Calculated properties

## rhombohedral C4H6N4O4 (R-3, rhombohedral)
r²SCAN+D3(BJ) results
volume: 9.0 Å³/atom
lab value: volume 9.41 Å³/atom (293 K, diffraction)

## trigonal Ca3Al3Sn2SbO14 (P321, trigonal)
HSE06 results
volume: 12.9 Å³/atom